Simulation summary

With r2SCAN meta-GGA, we obtain for In2NSb in Cm (-1.2% uniaxial strain along [100]) (remark: doubtful: the average over energy may be far from the value at the Fermi level itself, and can even change the other way) a density of states within about 0.2 eV of the Fermi level of 0.151 states/eV per atom. With DFT (PBEsol), we obtain for InSbTe3 in Immm (remark: doubtful) a density of states within about 0.2 eV of the Fermi level of 0.403 states/eV per atom. With DFT (PBEsol), we obtain for a free-standing 2D crystal of HfSnS2Se2 (-1.5% in-plane biaxial strain) a density of states within about 0.2 eV of the Fermi level of 0.180 states/eV per atom. With DFT-LDA, we obtain for LaYTe6 in Amm2 (+1% biaxial strain parallel to (001), zero out-of-plane strain) (remark: doubtful) a density of states within about 0.2 eV of the Fermi level of 0.298 states/eV per atom. With DFT (PBE), we obtain for Zr2V in P-6m2 (keeping the Ti2V lattice) a density of states within about 0.2 eV of the Fermi level of 1.085 states/eV per atom and a mean Fermi velocity of 3.108 10⁵ m/s. With RPBE+SOC, we obtain for PtAg3 in Cmmm a density of states within about 0.2 eV of the Fermi level of 0.319 states/eV per atom and a mean Fermi velocity of 7.690 10⁵ m/s. With DFT (PBEsol), we obtain for GaAlNAs in P3m1 (+2% biaxial strain parallel to (0001)) a density of states within about 0.2 eV of the Fermi level of 0.131 states/eV per atom, an energy relative to the unstrained cell of 7.090 meV/atom and a mean in-plane stress, positive in tension of 3.283 GPa. Calculations on A15 trichromium silicide with DFT (PBE) yield a density of states within about 0.2 eV of the Fermi level of 0.718 states/eV per atom. Calculations on Mo in Im-3m with SCAN yield a density of states within about 0.2 eV of the Fermi level of 0.547 states/eV per atom, a mean Fermi velocity of 8.598 10⁵ m/s, a Drude plasma energy (mean over directions) of 8.773 eV and a resistivity times mean free path, ρλ (mean over directions) of 6.214 10⁻¹⁶ Ω m². As measured, it has a plasma energy of 7.46 eV (by Drude fit to optical constants). As measured, Mo (Im-3m) has a product of resistivity and mean free path of 7.7 10⁻¹⁶ Ω m² (film, 295 K, by Fuchs' model, Fuchs-Sondheimer fit of resistivity against thickness). Calculations on beta′-TaRu (uniaxial strain ε = +3.6% along [100]) with WC yield a density of states within about 0.2 eV of the Fermi level of 1.059 states/eV per atom, a mean Fermi velocity of 4.484 10⁵ m/s, an energy relative to the unstrained cell of 12.36 meV/atom and a uniaxial stress, positive in tension of 6.252 GPa. Calculations on CoNi2Si6 in P-3m1 with DFT (PBE) yield a density of states within about 0.2 eV of the Fermi level of 0.200 states/eV per atom. With optB86b-vdW, we obtain for SrZrNi4P4 in C2/m (-1% biaxial strain parallel to (100)) a density of states within about 0.2 eV of the Fermi level of 0.318 states/eV per atom. With AM05, we obtain for ScTa in P4/mmm a density of states within about 0.2 eV of the Fermi level of 1.189 states/eV per atom. Calculations on V3Co3SnGeSi2 in Pm (on the lattice of Mo3Co3SnGeSi2) with r2SCAN meta-GGA yield a density of states within about 0.2 eV of the Fermi level of 0.801 states/eV per atom, a spin polarisation near the Fermi level of 13.20 % and a largest spin moment on one atom of 1.354 μB. With DFT (PBEsol), we obtain for CoNi in Pm-3m a density of states within about 0.2 eV of the Fermi level of 1.752 states/eV per atom, a mean Fermi velocity of 2.068 10⁵ m/s, a spin polarisation near the Fermi level of -84.33 %, a largest spin moment on one atom of 1.651 μB and an energy relative to the P4/nmm structure of 165.5 meV/atom. In the lab, CoNi (alloy, Fm-3m) shows an ordered moment of 1.8 μB (for Co, neutron diffuse scattering). Calculations on TiCrAlC in P-3m1 with r2SCAN meta-GGA yield a density of states within about 0.2 eV of the Fermi level of 0.426 states/eV per atom. Calculations on Ag6GaBi in Pmm2 with DFT (PBEsol) yield a density of states within about 0.2 eV of the Fermi level of 0.287 states/eV per atom. With vdW-DF, we obtain for zirconium ditelluride (ZrTe2) in P-3m1 (keeping the RhTe2 lattice) (remark: doubtful: it relaxed to a cell whose proportions differ from the given one's by over 8%) a density of states within about 0.2 eV of the Fermi level of 0.273 states/eV per atom and a mean Fermi velocity of 3.957 10⁵ m/s. With r2SCAN meta-GGA, we obtain for Ga3As2Sb in P3m1 (on the lattice of In3As2Sb) a density of states within about 0.2 eV of the Fermi level of 0.043 states/eV per atom, a shear modulus (Hill average) of 27.51 GPa, a Young's modulus (Hill average) of 55.24 GPa, an elastic constant C11 of 55.99 GPa, an elastic constant C12 of 1.31 GPa and an elastic constant C13 of -1.96 GPa. Calculations on half-Heusler NiZnSb (uniaxial strain ε = +1.5% along [111]) with DFT (PBEsol) yield a density of states within about 0.2 eV of the Fermi level of 0.373 states/eV per atom, a mean Fermi velocity of 8.387 10⁵ m/s, an energy relative to the unstrained cell of 1.252 meV/atom and a uniaxial stress, positive in tension of 1.620 GPa. Calculations on CuSbF4 in Cmmm (pressure: 4 GPa) with PW91 (remark: doubtful) yield a density of states within about 0.2 eV of the Fermi level of 0.479 states/eV per atom. Calculations on ZrCu in P4/nmm (keeping the ZrAg lattice) with DFT (PBEsol) yield a density of states within about 0.2 eV of the Fermi level of 0.661 states/eV per atom, a mean Fermi velocity of 4.187 10⁵ m/s, a Drude plasma energy (mean over directions) of 4.434 eV, a Drude plasma energy (in the basal plane) of 4.726 eV, a Drude plasma energy (along c) of 3.782 eV and a resistivity times mean free path, ρλ (mean over directions) of 11.85 10⁻¹⁶ Ω m². With DFT (PBE), we obtain for Pd3CuSn4 in P-3m1 a density of states within about 0.2 eV of the Fermi level of 0.415 states/eV per atom. With r2SCAN meta-GGA, we obtain for fcc Ca in Fm-3m (at 4 GPa) a density of states within about 0.2 eV of the Fermi level of 1.054 states/eV per atom. Calculations on Cu2NF in P-4m2 with PW91 yield a density of states within about 0.2 eV of the Fermi level of 0.323 states/eV per atom and a mean Fermi velocity of 3.529 10⁵ m/s. With DFT-LDA, we obtain for iron arsenide (FeAs) in P63/mmc (remark: not the ground state) a density of states within about 0.2 eV of the Fermi level of 1.038 states/eV per atom, a mean Fermi velocity of 2.706 10⁵ m/s, a largest spin moment on one atom of 0.000 μB and a spin polarisation near the Fermi level of -34.74 %. Experiment gives FeAs (MnP type, Pnma) an ordered moment of 0.5 μB (for Fe, double helix magnetic order). Calculations on FeCoPtNi in Pmmm (uniaxial strain ε = -1% along [010]) with DFT-LDA yield a density of states within about 0.2 eV of the Fermi level of 0.760 states/eV per atom, a spin polarisation near the Fermi level of -29.69 %, a largest spin moment on one atom of 2.798 μB, an energy relative to the unstrained cell of 0.552 meV/atom and a uniaxial stress, positive in tension of -1.752 GPa. With r2SCAN meta-GGA, we obtain for ZrNb4C2N3 in R-3m a density of states within about 0.2 eV of the Fermi level of 0.401 states/eV per atom. With DFT (PBE), we obtain for HfTiSiGe in Pmm2 a density of states within about 0.2 eV of the Fermi level of 0.465 states/eV per atom. Calculations on TaGe in F-43m with LAK yield a density of states within about 0.2 eV of the Fermi level of 0.687 states/eV per atom and a mean Fermi velocity of 4.242 10⁵ m/s. Calculations on lead iron tantalate (Pb2FeTaO6) in P4/mmm with LAK (remark: not the ground state) yield a density of states within about 0.2 eV of the Fermi level of 0.044 states/eV per atom, a spin polarisation near the Fermi level of -35.02 % and a largest spin moment on one atom of 4.192 μB. Experiment gives Pb2FeTaO6 (alloy, R3m) an ordered moment of 3.08 μB (for Fe, 10 K, neutron powder diffraction). With WC, we obtain for RuNi in R-3m a density of states within about 0.2 eV of the Fermi level of 1.401 states/eV per atom.